First-principles data

Compound	Space group	System	experimental value	Theory	Remark	Result
PdVTi$_{2}$	P4$_{2}$/mmc, No. 131	-	-	PET-MAD-S 1.6 (machine-learned potential)	-	volume 15.2 Å³ per atom
Al$_{3}$PdCo$_{2}$	P$\bar{3}$m1, No. 164	-	-	GGA-PBEsol	-	energy of mixing from PdAl and CoAl in the Pm-3m structure 63.44 meV/atom; Poisson's ratio (Hill average) 0.290; longitudinal speed of sound in a polycrystal 6.555 km/s; transverse speed of sound in a polycrystal 3.566 km/s; elastic Debye temperature 513.2 K
SnCu$_{2}$Cl$_{6}$	R3, No. 146	-	-	r2SCAN+D3(BJ)-ATM+SOC	-	formation energy -0.93 eV per atom
Au$_{2}$Ag$_{2}$CsRbP$_{2}$	C2, No. 5	-	-	GGA-PBEsol	-	formation energy -0.26 eV per atom
YAgAl	P-62m	-	-	GGA-PBEsol	-	density of states within about 0.2 eV of the Fermi level 0.613 states/eV per atom; shear modulus (Hill average) 37.17 GPa; Young's modulus (Hill average) 97.56 GPa; elastic constant C11 127.7 GPa; elastic constant C12 56.58 GPa; elastic constant C13 74.92 GPa
TiGeO$_{4}$	I$\bar{4}$m2, No. 119	(110) biaxial strain, ε = -1.2%	-	rigid-ion Morse (force field)	-	volume 10.6 Å³ per atom
AlAuS$_{2}$	R$\bar{3}$m, No. 166	-	-	PET-OMat-S+D3(BJ) (machine-learned potential)	-	volume 19.0 Å³ per atom
Al$_{2}$CuRhTi$_{2}$	P$\bar{6}$m2, No. 187	-	-	r2SCAN+SOC	-	formation energy -0.56 eV per atom
Zn2SbN3	Cmc21	on the lattice of Zn2PN3	Zn2SbN3 (alloy, P63mc): band gap 1.55 eV (film, 4.25 K, near-band-edge photoluminescence)	r2SCAN+D3(BJ)	-	computed band gap 1.23 eV
ordered AlP$_{0.8}$Sb$_{0.2}$	I$\bar{4}$, No. 82	-	-	rev-vdW-DF2	-	hole mass (harmonic mean over directions) 0.334 m_e
RuPt3	P4/mmm	-	-	PET-OMAD-S (machine-learned potential)	-	volume 14.6 Å³ per atom
Au$_{3}$Ni	C2/m, No. 12	-	-	HSE06	-	density of states within about 0.4 eV of the Fermi level 0.510 states/eV per atom
FeInF$_{6}$	P$\bar{1}$, No. 2	[11$\bar{2}$0] axis strained uniaxially by -1.5%	-	LDA	-	largest spin moment on one atom 3.876 μB
Zr2Mo3Ir	R-3m	-	-	HSE06	without LO-TO splitting	highest zone-center phonon 299 cm⁻¹
Sr2CaSbBrCl2	P4/mmm	-	-	r²SCAN	doubtful: the cell and its end members may not have kept one structure	energy of mixing from Sr2CaSbBr3 and Sr2CaSbCl3 in the P4/mmm structure 0.847 meV/atom
GePb$_{2}$Si$_{2}$C$_{4}$Sn	P1, No. 1	-	-	GGA-PBEsol	doubtful	static dielectric constant 20.7
BaSb$_{2}$O$_{4}$	R$\bar{3}$m, No. 166	-	-	evGW0@r2SCAN	-	computed smallest direct gap 3.655 eV
TaNb$_{2}$	C2/m, No. 12	[100] axis strained uniaxially by +1%	-	GGA-PBEsol	doubtful: it relaxed to a cell whose proportions differ from the given one's by over 8%	computed band gap 0.00 eV
PdYSi$_{2}$	R$\bar{3}$m, No. 166	same cell size and shape as YPdGe$_{2}$	-	rSCAN	-	computed band gap 0.00 eV
In$_{2}$SSe$_{2}$	Imm2, No. 44	-	-	GGA-PBEsol	doubtful	hole mass (harmonic mean over directions) 1.111 m_e
Ga$_{3}$InPSb$_{3}$	Pmm2, No. 25	-	-	GGA-PBEsol	-	volume 27.7 Å³ per atom
InHf$_{2}$C	R3m, No. 160	-	InHf2C (211 MAX phase, P63/mmc): resistivity 55 μΩ cm (300 K)	GGA-PBEsol	-	phonon-limited resistivity at 300 K 12.3 μΩ cm
Ga$_{2}$Ag$_{2}$GeO$_{6}$	C2/m, No. 12	-	-	HSE06	-	mean distance from Ga to its 6 nearest neighbours 1.994 Å
PdNiCu4	P4/mmm	-	-	r2SCAN+rVV10	-	density of states within about 0.2 eV of the Fermi level 0.439 states/eV per atom
In$_{2}$RbKAs$_{2}$O	Cm, No. 8	-	-	GGA-PBEsol	-	transverse speed of sound in a polycrystal 1.916 km/s; elastic Debye temperature 212.8 K
K2Na2SiO4	C2/m	-	-	r²SCAN	-	volume 13.5 Å³ per atom
SnCd$_{2}$Mg	P4/mmm, No. 123	same cell size and shape as MgAg$_{2}$Sn	-	BEEF-vdW	-	computed band gap 0.00 eV
Ba2Au	Fm-3m	-	-	r²SCAN	-	density of states within about 0.2 eV of the Fermi level 1.232 states/eV per atom; mean Fermi velocity 3.807 10⁵ m/s; Drude plasma energy (mean over directions) 3.796 eV; resistivity times mean free path, ρλ (mean over directions) 15.64 10⁻¹⁶ Ω m²
Sn$_{2}$ZnMgO$_{6}$	Imm2, No. 44	-	-	GGA-PBEsol	-	formation energy -1.62 eV per atom
CuSiO$_{3}$	Pmma, No. 51	[010] axis strained uniaxially by -3%	-	LC-ωPBE	not the ground state	magnetic moment 0.20 μB per atom
Zn3HgW2O8	P1	-1.2% uniaxial strain along [001]	-	r²SCAN	without LO-TO splitting	highest zone-center phonon 911 cm⁻¹
CdHgZn5Se7	R3m	-	-	r2SCAN+D4	-	formation energy -0.72 eV per atom